At the HSE level, SnHfO4 in Pnc2, no. 30 shows a calculated smallest direct band-gap energy Eg,dir of 4.84 eV, a mass per unit volume of 8.30 g/cm³ and a signed distance to the hull of all other phases (positive above) of 35 meV/atom.

According to r2SCANh, NbBaLiSe4 in I-4, no. 82 has a calculated smallest direct band-gap energy Eg,dir of 2.06 eV, a mass per unit volume of 4.29 g/cm³ and a signed distance to the hull of all other phases (positive above) of 16 meV/atom.

At the r²SCAN level, Tc3Pr2O9 in P-3c1, no. 165 (remark: 4f levels left out) shows a calculated smallest direct band-gap energy Eg,dir of 1.58 eV.

According to r2SCAN+rVV10, U2O3Cl4 in C2/m, no. 12 has a calculated smallest direct band-gap energy Eg,dir of 0.92 eV.

According to HSE, ZnNaP in F-43m, no. 216 has a calculated smallest direct band-gap energy Eg,dir of 1.42 eV, a mass per unit volume of 3.49 g/cm³ and a signed distance to the hull of all other phases (positive above) of 169 meV/atom.

At the r2SCAN+U level, murdochite-type MnNi6O8 shows a calculated smallest direct band-gap energy Eg,dir of 2.72 eV.

According to GGA-PBEsol, double perovskite strontium yttrium tantalate has a calculated smallest direct band-gap energy Eg,dir of 3.95 eV. Measurements on it find an optical gap of 4.7 eV (at room temperature, from the onset of optical absorption).

At the HSE level, Na3Ra2BaP3 in P63/mcm shows a calculated smallest direct band-gap energy Eg,dir of 1.52 eV.

According to HSE, SrCuScTe3 in Cmcm has a calculated smallest direct band-gap energy Eg,dir of 1.24 eV.

At the HSE level, magnesium metasilicate ilmenite shows a calculated smallest direct band-gap energy Eg,dir of 8.25 eV. Measurements on MgSiO3 (enstatite, Pbca) find a band gap of 8.8 eV (300 K, normal-incidence specular reflectance).

At the HSE level, Bi2TlRbS4 in R-3m, no. 166 shows a calculated smallest direct band-gap energy Eg,dir of 1.24 eV.

At the r2SCAN+U level, FeCoCa2O5 in Ima2, no. 46 shows a calculated smallest direct band-gap energy Eg,dir of 1.29 eV.